First-principles data

Compound	Space group	Theory	Remark	Result	measured
C12H4CoS12	P-1	r2SCAN+rVV10	-	electrons per atom (filled shells, Co 3d) 7.7; band centre from the Fermi level (filled shells, Co 3d) -2.14 eV; electrons per atom (filled shells, C 2p) 3.1; electrons per atom (filled shells, H 1s) 0.6; band centre from the Fermi level (filled shells, H 1s) -8.58 eV; electrons per atom (filled shells, S 3p) 4.0	-
BiRhO3	R3c	r2SCAN meta-GGA	-	bulk modulus 146 GPa	-
V(CN2)F	Cmcm	r2SCAN+rVV10	-	hole density of states mass 3.2 m_e; effective density of valence states at 300 K 1.4e+20 per cm³; distance to the next valence band of its spin 0.18 eV	-
Ni13Al4Sb2Si2O28	C2/m	r2SCAN+U	-	energy above hull 40 meV/atom; density 5.21 g/cm³; formation energy with spin-orbit coupling -1.941 eV/atom	-
PdCuAgAu	P4mm	r2SCAN meta-GGA	-	plasma frequency 6.87 eV; rms Fermi velocity 10.2 ×10⁵ m/s; resistivity times mean free path 11.1 ×10⁻¹⁶ Ω m²; lowest plasma frequency 6.74 eV; highest plasma frequency 7.14 eV; resistivity times mean free path along best axis 11.1 ×10⁻¹⁶ Ω m²	-
Ba2MnPtO6	P-3m1	r2SCAN+U	-	nearest neighbours (Mn–O) 1.91 Å; nearest neighbours (Pt–O) 2.02 Å; nearest neighbours (Ba–O) 2.86 Å	-
CsAgMnCl6	P312	HSE06 hybrid DFT	-	sizes of the largest moments within atomic spheres (Mn) 4.36 μB; sizes of the largest moments within atomic spheres (Ag) 0.57 μB; sizes of the largest moments within atomic spheres (Cl) 0.16 μB	-
CaMnTeO6	P312	r2SCAN+U	-	quadrupole coupling size (Mn) 6.29 MHz; highest NQR line (Mn) 1.89 MHz; field gradient Vzz (Te) 3.77 ×10²¹ V/m²; field gradient's asymmetry (Te) 0.02; field gradient Vzz (O) -9.48 ×10²¹ V/m²; field gradient's asymmetry (O) 0.91	-
C16H10BrNO3	P-1	r2SCAN+rVV10	-	electron density of states mass 2.7 m_e; effective density of conduction states at 300 K 1.1e+20 per cm³; distance to the next conduction band 0.08 eV; hole mass 4.8 m_e; hole density of states mass 4.7 m_e; effective density of valence states at 300 K 2.6e+20 per cm³	-
C12H8CuN8NiO4	C2/c	r2SCAN+rVV10	-	site moments (Cu) 0.62 μB; site moments (Ni) 1.60 μB	-
CaYRhGe2	C2/m	r2SCAN meta-GGA	-	electrons per atom (filled shells, Y 4d) 2.1; band centre from the Fermi level (filled shells, Y 4d) -2.49 eV; electrons per atom (filled shells, Rh 4d) 8.4; band centre from the Fermi level (filled shells, Rh 4d) -2.71 eV; electrons per atom (filled shells, Ge 4s) 1.4; band centre from the Fermi level (filled shells, Ge 4s) -8.74 eV	-
IrTe2	P-3m1	r2SCAN+rVV10	metallic, and in good metals electrons carry most of the heat	electronic thermal conductivity by Wiedemann Franz at 300 K (r2SCAN) 16 W/(m K); bulk over shear modulus 2.41; longitudinal sound speed 3.12 km/s; transverse sound speed 1.61 km/s; mean sound speed 1.81 km/s; Debye temperature 186 K; minimum lattice thermal conductivity 0.42 W/(m K)	IrTe2 (C2/m): Debye temperature 240 K (polycrystal, calorimetric, low-temperature specific heat)
CsHg2Br	P21/m	r2SCAN+rVV10	-	distance to the next valence band 0.30 eV	-
BaMgAuAl2	Imm2	r2SCAN meta-GGA	-	bulk modulus 56 GPa	-
Y3CuSe2	C2/m	r2SCAN meta-GGA	-	width of hyperbolic range 0.00 eV; mean interband ε2 from 800 to 2500 nm 26	-
RbK4At5	Immm	r2SCAN+rVV10	-	mean Bader charge (Rb) 0.80 e; mean Bader charge (K) 0.82 e; mean Bader charge (At) -0.81 e	-